Computed values

monoclinic YWN3 (space group #15), zirconium substituting for yttrium (Zr_Y), atomic position 4e: 0, 0.09, 0.25
functional: HSE
(+1/-1) defect level above the top of the valence band: 3.16 eV
(+1/-1) defect level below the bottom of the conduction band: 0.22 eV

MgSiP0.233As1.767 (space group I-42d), random alloy
functional: HSE
band gap from the valence band maximum to the conduction band edge near k = (0.1, 0, 1): 2.16 eV

orthorhombic Ta2Pt3Se8 (space group #55)
functional: r²SCAN with HSE06 band edges
p-type doping limit above the VBM: -0.24 eV
n-type doping limit below the CBM: -0.55 eV

cubic ordered In0.75Ga0.25P (space group #215), neutral phosphorus-site vacancy (V_P), at the P-rich extreme
functional: r²SCAN
formation energy before relaxation: 3.48 eV
ΔM_net: 1 μB

orthorhombic ordered W0.5Mo0.5S2 (space group #35)
functional: r²SCAN+rVV10 with HSE06 band edges
remark: only lower bounds
p-type doping limit above the VBM: -1.87 eV
n-type doping limit below the CBM: -0.83 eV

tetragonal ZnIn2SnP4 (space group #121), phosphorus-site vacancy (V_P), at the allowed chemical potentials that minimize its formation energy
functional: r²SCAN with HSE06 band edges
formation energy (charge +3, Fermi level at VBM): 1.51 eV
formation energy (charge +2, Fermi level at VBM): 1.29 eV
formation energy (charge +1, Fermi level at VBM): 1.05 eV
formation energy (charge 0, Fermi level at VBM): 1.80 eV
formation energy (charge -1, Fermi level at VBM): 2.66 eV
formation energy (charge -2, Fermi level at VBM): 4.87 eV

monoclinic Li3Ba2TaN4 (1 0 -1) (space group #15), Ba termination above N
functional: r²SCAN
E_surf: 0.63 J/m2

tetragonal CaAu4Al8Si (1 0 3) (space group #99), Al termination above Al and Si and, on the other side, Al termination above Al and Au
functional: r²SCAN
average surface energy: 1.12 J/m2
mean tensile surface stress averaged over in-plane directions: 0.1 N/m

Cr2IrB2 (space group Pnnm), (221) surface, ending in Cr2B2 over Ir
functional: r²SCAN
m_loc of the uppermost Cr sites: 2.81 μB

tetragonal Ho2Pd2In (1 0 0) (space group #127), a half layer of In termination above Pd
functional: r²SCAN
E_surf: 1.35 J/m2

orthorhombic bismuth manganite
functional: r²SCAN
magnetic moment: 0.80 μB per atom
experimental value: BiMnO3 (monoclinic distorted perovskite, C2/c): saturation moment per atom = 0.784 μB (magnetization)

tetragonal HoTiGe (space group #129), neutral titanium-site vacancy (V_Ti), at the Ti-rich extreme
functional: r²SCAN
formation energy before relaxation: 2.61 eV
change in total magnetization ΔM (4f moments not counted): 0.8 μB

monoclinic MnSb2S4 (1 0 -2) (space group #12), Sb termination above S, S, S and S
functional: r²SCAN+rVV10
lowest empty surface level below the bottom of the conduction band: 0.80 eV
half the trace of the surface stress tensor (tensile positive): 0.4 N/m

alpha-alumina (space group #167), calcium–zinc defect pair (Ca_Al–Zn_Al)
functional: HSE
remark: shallow levels aren't counted
lower limit of the stable charge-state range: -2 e

tetragonal In2AlSb3 (space group #119), indium interstitial (In_i)
functional: r²SCAN+rVV10 with HSE06 band edges
(+1/0) defect level above the top of the valence band: 0.93 eV
(+1/0) defect level below the bottom of the conduction band: 0.00 eV

tetragonal Ba2YCu3O6 (1 0 1) (space group #123), CuO termination above Ba, from the bulk band edges
functional: HSE
E_vac − E_CBM: 2.17 eV

CuSe2O5 (space group C2/c), (100) surface, ending in Se over 2 O
functional: r²SCAN+rVV10
m_loc of the uppermost Cu sites: 0.64 μB

AlN (aluminum nitride), zinc–vacancy defect pair (Zn_Al–V_Al)
functional: HSE
remark: Zn_Al–v_Al(+1) can rearrange into a lower defect; Zn_Al–v_Al can rearrange into a lower defect; shallow levels aren't counted
max. stable charge state: 1 e

monoclinic Ag2CdSiSe3S (space group #8), sulfur-site vacancy (V_S), at the allowed chemical potentials that minimize its formation energy
functional: r²SCAN+rVV10 with HSE06 band edges
formation energy (charge +2, Fermi level at VBM): 1.27 eV
formation energy (charge +1, Fermi level at VBM): 1.89 eV
formation energy (charge 0, Fermi level at VBM): 1.32 eV
formation energy (charge -1, Fermi level at VBM): 2.58 eV
formation energy (charge -2, Fermi level at VBM): 4.16 eV

tetragonal Ba2Pd4AgSb3 (1 1 2) (space group #115), PdSb termination above Ba2Pd2AgSb
functional: r²SCAN
Δz of surface Pd (positive away from the slab center): -0.46 angstrom
Δz of surface Sb (positive away from the slab center): -0.05 angstrom

orthorhombic Y3HfAs4 (2 0 1) (space group #65), Y3HfAs4 termination above Y3HfAs4
functional: r²SCAN
half the trace of the surface stress tensor (tensile positive): 1.6 N/m

P-phase copper(I) tetrathiomolybdate, chlorine substituting for sulfur (Cl_S)
functional: r²SCAN+rVV10 with HSE06 band edges
(+1/0) defect level above the top of the valence band: 1.02 eV
(+1/0) defect level below the bottom of the conduction band: 0.80 eV

orthorhombic calcium silicon nitride, lanthanum substituting for calcium (La_Ca), Wyckoff site 8c, atomic coordinates 0.15, 0.23, 0.19
functional: r²SCAN with HSE06 band edges
remark: further charges may be stable
unpaired electron count at charge +1: 0.00
unpaired electron count at charge 0: 1

L10 NiCu (space group #123), Ta in dilute solid solution
functional: r²SCAN
remark: it replaces Cu; with a chemical potential of 0.0 eV for the replaced atom
solution enthalpy referenced to the pure solute element: -1.52 eV